DFT results

rVV10 run on SnPb3F4Br4 in Cm, +0.8% uniaxial strain along [010] finished: lattice constant a = 12.23 Å, lattice constant b = 9.086 Å, lattice constant c = 6.559 Å, density = 5.836 g/cm³, mean distance to the nearest neighbour = 2.587 Å, shortest distance from Sn to its first shell of neighbours = 2.208 Å
r2SCAN meta-GGA run on Ga2SiSe in I-42d finished: static permittivity = 14.3
HSE06 hybrid DFT run on tellurium (Te) in P3121, #152, uniaxial strain ε = +1% along [0001] finished: lattice constant a = 4.634 Å, lattice constant c = 5.863 Å, density = 5.829 g/cm³, mean distance to the nearest neighbour = 2.800 Å, shortest distance from Te to its first shell of neighbours = 2.800 Å, longest distance from Te to its first shell of neighbours = 2.800 Å [experimental value: unstrained Te (A8 (Se type), hexagonal, P3121): a = 4.457, c = 5.927 Å (298 K); unstrained Te (hexagonal (trigonal symmetry), P3121): density = 6.24 g/cm³ (298 K)]
SevenNet-l3i5 (machine-learned potential) run on CsIrSe2 in P-3m1, #164 finished: energy of formation = -0.54 eV per atom
r2SCAN meta-GGA run on Hf3ZrGe4Sb4 in I4mm, #107, under 4 GPa finished: volume = 20.1 Å³ per atom
vdW-DF-cx run on CaZnGe in P4/nmm, #129 finished: lowest optical phonon at the zone centre (negative if imaginary) = 82.57 cm⁻¹
rev-vdW-DF2 run on CaAuZn2Sn in Fmm2, #42 finished: density of states within about 0.4 eV of the Fermi level = 0.436 states/eV per atom
r2SCAN meta-GGA run on IrAgCu3 in Cm, #8, +2.4% (001) biaxial strain (remark: without LO-TO splitting) finished: top optical phonon = 244 cm⁻¹
PBEsol+DMFT run on 2H-vanadium diselenide finished: largest lasting moment of a d shell in the paramagnet = 0.605 μB, largest instantaneous moment of a d shell = 1.874 μB, mass enhancement of the quasiparticles = 1.642
DFT (PBEsol) run on IrGe2 in Fm-3m, #225 (remark: without LO-TO splitting) finished: top optical phonon = 182 cm⁻¹
DSH run on Sr4H3F5 in P-43m, #215 finished: calculated band gap = 8.08 eV
PET-OMat-S (machine-learned potential) run on lithium thioindate (LiInS2) in P-4m2, #115 (remark: without LO-TO splitting) finished: top optical phonon = 350 cm⁻¹ [experimental value: LiInS2 (Pna21): highest zone-centre phonon = 400 cm⁻¹ (at room temperature, by infrared reflectivity, on a single crystal)]
r2SCAN meta-GGA run on KNaLiVTe4 in I-4 finished: energy of formation = -0.77 eV per atom
r²SCAN+D3(BJ) run on Si2Sb2Te5Se in P1, #1 finished: calculated band gap = 0.80 eV
BEEF-vdW run on Sc4Sb3Se in Pm-3m, #221 finished: density of states within about 0.2 eV of the Fermi level = 0.336 states/eV per atom, shear modulus (Hill average) = 38.70 GPa, Young's modulus (Hill average) = 96.80 GPa, elastic constant C11 = 151.0 GPa, elastic constant C12 = 21.56 GPa, elastic constant C44 = 27.05 GPa
r2SCAN meta-GGA run on BeMg3Se4 in I-42m finished: volume = 23.7 Å³ per atom